Computed values

crystal & symmetry & theory & density of states within about 0.2 eV of the Fermi level [states/eV per atom] & largest spin moment on one atom [μB] & largest orbital moment on one atom, in size [μB] & experimental value \\
\hline
D019 SnFe3 & P63/mmc & r²SCAN+SOC & 0.531 & 2.751 & 0.059 & ordered moment = 2.2 μB (for Fe, saturation magnetisation) \\